Computed values

compound  space group  system  theory  remark  result  experiment
PbCa₃H₂(110)  Cmcm  20.8 Å film  PBEsol  -  specific surface energy 0.87 J/m^2  -
CuAgLa  -  thin (110)-oriented layer, about 8 Å thick (on the ordered crystal's own axes), with Sc for the outermost La  HISS  -  density of states N(E) averaged over approximately EF ± 0.2 eV 0.541 states/eV per atom  -
MgAgP  F-43m  (110) surface, 10.7 Å film  HSE06  -  average nearest-neighbor distance 2.595 Å; separation of the film's two opposite outermost atomic planes 8.787 Å; closest atom–atom distance 2.548 Å  -
Ti4WCo3  P4/mmm  (110) surface, 6.4 Å film  BEEF-vdW  -  density of states N(E) averaged over approximately EF ± 0.2 eV 1.104 states/eV per atom  -
CaMnF6  C2/m  (010) surface, 11.4 Å film  LDA  doubtful: it includes the strain energy of another functional's geometry  specific surface energy 0.66 J/m^2  -
VAg₂BaS₄  I222  -  mBEEF  -  density of states N(E) averaged over approximately EF ± 0.4 eV 0.272 states/eV per atom; spin polarization near EF 85.95 %; maximum local spin moment 1.277 μB  -
ordered Sn₀.₅Ge₀.₅Te  -  free-standing 2D crystal  PBEsol  doubtful  electron affinity 3.30 eV  -
Ga₇N₂P₅  I-4m2  -  LDA  doubtful: it includes the strain energy of another functional's geometry  formation energy from the elements -0.35 eV atom⁻¹  -
CrLi₅Cl₈  Cmmm  neutral chlorine vacancy defect (Vac_Cl) (next to 5 Li), 28-atom cell, from the pure elements  HSE06  doubtful: it includes the strain energy of another functional's geometry  ΔEf 2.76 eV  -
TiCuAl  P-6m2  (11-20) surface, 6.3 Å film  vdW-DF-C09  -  density of states N(E) averaged over approximately EF ± 0.2 eV 1.026 states/eV per atom  -
GaCo₅BC  Imm2  -  HSEsol  doubtful: it relaxed to a cell whose proportions differ from the given one's by over 8%  net spin moment 0.83 μB/atom  -
MoTaSiC₃  Cm  -  PBEsol  -  calculated bandgap energy 0.00 eV  -
ordered AlP₀.₃₇₅As₀.₅Sb₀.₁₂₅  Pm  neutral antimony vacancy defect (Vac_Sb), 64-atom cell  LDA  doubtful: the moment doesn't fit the electron count, so bands are partly filled on this k-mesh  total magnetization of the cell 0.508 μB; maximum local spin moment 0.026 μB  -
AuAgRb₂H₆  I4/mmm  neutral rubidium vacancy defect (Vac_Rb), 40-atom cell, from the pure elements  PBEsol  -  ΔEf 3.08 eV  -
Co2NiPd2Pt5Cu6  P1  -  PET-OMat-S (machine-learned potential)  -  Hill shear modulus 57.04 GPa; polycrystalline Young's modulus (Hill) 154.5 GPa; maximum zone-centre vibrational frequency of the computational cell 250.7 cm^-1; alloy formation enthalpy from the P1 parent compounds Co₂Ni₃Pt₅Cu₆ and Co₂Pd₃Pt₅Cu₆ 9.828 meV atom⁻¹; VRH Poisson's ratio 0.354; longitudinal sound speed in the polycrystalline material 4.322 km/s  -
SnNi₅(100)  Cmmm  3.7 Å film  BEEF-vdW  doubtful  net spin moment 0.35 μB/atom  -
Al₂GaCu₈  P-1  gold-for-copper substitution (Au_Cu) (site 3 of 4), 1 in 24  r2SCAN  -  density of states N(E) averaged over approximately EF ± 0.4 eV 0.252 states/eV per atom  -
NbSi₂C₃(010)  Imm2  9.7 Å film  r²SCAN+SOC  -  density of states N(E) averaged over approximately EF ± 0.2 eV 0.252 states/eV per atom  -
NbTi₂CN₂(100)  I4mm  7.6 Å film  PBEsol  -  specific surface energy 3.17 J/m^2  -
HgPdCs₂Br₆  I4/mmm  neutral palladium vacancy defect (Vac_Pd), 40-atom cell  PBEsol  -  total magnetization of the cell 1.994 μB; maximum local spin moment 0.430 μB  -
wurtzite magnesium telluride  -  ruthenium-for-magnesium substitution (Ru_Mg), 1 in 18  DD-PBE0  -  calculated largest gap near EF 1.621 eV; calculated HOMO-LUMO energy gap ΔEHL 1.621 eV; total magnetization of the cell 2 μB; maximum local spin moment 1.447 μB  undoped MgTe (β, wurtzite, P63mc): band gap = 3.49 eV (direct)
PtSrAs(100)  I4₁md  12.8 Å film  LDA  doubtful: it includes the strain energy of another functional's geometry  specific surface energy 1.22 J/m^2  -
ScRbSe₂O₆  P6₃mc  -  r2SCAN  -  calculated largest gap near EF 4.719 eV; calculated HOMO-LUMO energy gap ΔEHL 4.719 eV  optical gap = 4.9 eV (298 K, UV-vis diffuse reflectance)
Ba3AsPS8  P3m1  -  PBEsol+D3(BJ)  -  average electron effective mass 0.29 m₀  -
CoCaLiH₆  -  thin (110)-oriented layer, about 9 Å thick, with Cl for the outermost H  PBEsol  -  E_vac − EF 3.77 eV  -
SnCdAg₂S₃Se  Cm  -  HSE06  -  threshold energy for strong absorption (10 per micrometer) 2.804 eV; reflectivity at 589 nm 18.63 %; n(589 nm) 2.496; extinction coefficient κ (λ = 589 nm) 0.218; n(193 nm) 2.255; extinction coefficient κ (λ = 193 nm) 1.258  -
CoY₂Si₂(010)  C2/m  6.1 Å film  HSE06  -  calculated bandgap energy 0.00 eV  -
ordered PtS₀.₅SeTe₀.₅  P2₁  free-standing 2D crystal, 1 layer  HSE12+SOC  -  calculated smallest valence-to-conduction band gap at the same k-point 2.729 eV  -
ordered Sn₀.₅Ge₀.₂₅Si₀.₂₅O₂  Imm2  -  PBEsol  -  atomic volume 10.4 Å3/atom  -
HfZr3Bi4  Pmmn  Sc substituting for Hf, 1 in 4  HSE03  -  density of states N(E) averaged over approximately EF ± 0.4 eV 0.505 states/eV per atom  -
ordered InP₀.₅Sb₀.₅  Ima2  -  r2SCAN  -  cell length a 8.806 Å; b-axis lattice constant 8.829 Å; c-axis lattice parameter 12.47 Å; D_calc 5.240 g cm⁻³; average nearest-neighbor distance 2.638 Å; closest atom–atom distance 2.559 Å  -
ordered AlTa₀.₅Nb₀.₅O₄  C2  neutral aluminum vacancy defect (Vac_Al) (site 1 of 2), 24-atom cell  AM05  -  total magnetization of the cell 2.969 μB; maximum local spin moment 0.643 μB  -